formula, space group, system, method, remark, result, experiment
CaMgNH, I41md, -0.75% biaxial strain in the (100) plane, r²SCAN0, -, calculated energy gap 3.64 eV, -
gallium phosphate, I-4, +1.2% [110] uniaxial strain, r2SCAN, -, V/N 15.1 Å^3/atom, "unstrained GaPO4 (P3121): volume 12.60 Å³/atom (173 K, diffraction)"
kesterite copper manganese tin sulfide, -, -, RPBE, -, V/N 21.9 Å^3/atom, -
CsRbHfF6, P3m1, "+3% uniaxial strain along [11-20], other dimensions held", HSE06@PBE, -, calculated smallest direct gap 9.071 eV, -
Ti2ZrBa3O9, P4/mmm, under +1.5% shear between [110] and [001], r2SCAN, doubtful, hole effective mass m_h* harmonically averaged over directions 1.320 mₑ, -
bismuth(III) oxide, Fd-3m, -, r²SCAN+D3(BJ), -, VRH shear modulus G 21.88 GPa; aggregate Young's modulus Y (VRH) 55.78 GPa; elastic constant C11 64.75 GPa; elastic constant C12 29.50 GPa; elastic constant C44 25.29 GPa, "Bi2O3 (β (tetragonal)): Young's modulus 90 GPa (490 nm film on fused quartz, (021) oriented, nanoindentation)"
VTiHf2O8, Cm, (100) in-plane biaxial strain of +2%, PBEsol, -, V/N 13.2 Å^3/atom, -
InScO3, P63/mmc, +0.5% biaxial strain in the (0001) plane, PBEsol, -, elastic strain energy 0.643 meV atom⁻¹; mean in-plane stress (negative in compression) 1.792 GPa, -
Y3LaO6, R3, -, PBEsol, -, lattice parameter along the a axis 5.858 Å; lattice constant c 15.02 Å; volumetric mass density 5.599 g/cm³; avg. NN distance r_NN 2.238 Å; minimum first-shell distance around O 2.218 Å; longest O bond length in the first coordination shell 2.538 Å, -
KYSn2O6, Fm-3m, -, r2SCAN, -, ΔE_f -2.17 eV/atom, -
Al2Ge2O5, P-3m1, -, PBE, -, calculated energy gap 0.00 eV, -
HgPbTe2, R-3m, pressure: 2 GPa, r2SCAN, -, relative volume change -3.897 %, -
ordered Si0.5Ge2.5N4, Pm, "+2.4% (001) biaxial strain, out-of-plane dimension fixed", PBEsol, doubtful, hole effective mass m_h* harmonically averaged over directions 1.421 mₑ; elastic strain energy 18.50 meV atom⁻¹, -
ZrAl2SrO6, R32, -, SCAN, doubtful: it includes the strain energy of another functional's geometry, ΔE_f -3.39 eV/atom, -
lithium aluminum oxide, P41212, -, HSE06@PBE, -, calculated smallest direct gap 6.442 eV, -
bromargyrite (silver bromide), -, -, PBEsol, -, average electron effective mass 0.18 mₑ, "electron mass 0.288 m_e (rocksalt, polaron mass, cyclotron resonance)"
DyBi2O4Cl, P4/mmm, -, PBE, -, ΔE_f -1.99 eV/atom, -
NbSiC2, P63mc, "-2.4% uniaxial strain along [11-20], other dimensions held", PBE, -, "near-Fermi-level density of states (DOS, window half-width ≈ 0.2 eV) 0.439 states/eV per atom; elastic strain energy 8.413 meV atom⁻¹; uniaxial stress (tension positive) -9.082 GPa", -
gaspéite (nickel carbonate), -, (0001) in-plane biaxial strain of +0.5%, WC, -, net magnetization 0.00 Bohr magnetons per atom, -
RuOs, Cmmm, -, optB88-vdW, -, net magnetization 0.44 Bohr magnetons per atom, -
Ge2Si3C3Sn2, P3m1, (0001) in-plane biaxial strain of +1.5%, MS2, -, "near-Fermi-level density of states (DOS, window half-width ≈ 0.2 eV) 0.161 states/eV per atom", -
B2 ZnAu, -, -, PW91, doubtful, mean Fermi velocity ⟨v_F⟩ 14.93 10⁵ m/s, -
PtNi3Al4, R3, +1% uniaxial strain along [0001], PET-OMAD-S (machine-learned potential), -, V/N 12.7 Å^3/atom, -
Ta3SbO10, P4mm, pressure: 9 GPa, r2SCAN, -, calculated smallest direct gap 2.331 eV, -
ordered Mo0.25W0.75, Fm-3m, (001) in-plane biaxial strain of +2%, PBEsol, "doubtful: the k-mesh, or the interpolation on it, may be too coarse", "near-Fermi-level density of states (DOS, window half-width ≈ 0.2 eV) 0.522 states/eV per atom; mean Fermi velocity ⟨v_F⟩ 5.523 10⁵ m/s", -
MoNbTe4, -, "two-dimensional (2D) nanosheet, +0.5% in-plane biaxial strain", PET-MAD-S 1.6 (machine-learned potential), -, elastic strain energy 0.462 meV atom⁻¹; mean in-plane stress (σ_xx + σ_yy)/2 (negative in compression) 0.381 N/m, -
double perovskite strontium copper tellurate, -, (001) in-plane biaxial strain of +1.6%, PBEsol, -, V/N 12.6 Å^3/atom, unstrained Sr2CuTeO6 (I4/m): volume 12.49 Å³/atom (diffraction)
Cs2LiBiBr6, P4/mmm, on the lattice of Cs2LiBiI6, PBEsol, -, lowest ω_opt(Γ) (< 0 if imaginary) -157.0 cm⁻¹, -
CuAu-type In0.5Ga0.5P, -, -, PET-MAD-S 1.6 (machine-learned potential), without LO-TO splitting, maximum zone-center phonon frequency (no LO-TO splitting) 342 cm⁻¹, "In0.5Ga0.5P (alloy, F-43m): highest zone-centre phonon 372 cm⁻¹ (infrared transmission)"
Sb2Se2Te, R3m, -, LDA, -, lowest ω_opt(Γ) (< 0 if imaginary) 54.98 cm⁻¹, -
delta-molybdenum mononitride, P63mc, under +6.75% shear between [0001] and [1-100], rVV10, "doubtful: the cells may differ in a second way, such as a distortion that only some of them made, so their differences needn't come from the stated change", "near-Fermi-level density of states (DOS, window half-width ≈ 0.4 eV) 0.423 states/eV per atom", -
tungsten digermanide, I4/mmm, under +3% shear between [100] and [001], PBE, -, calculated energy gap 0.00 eV, -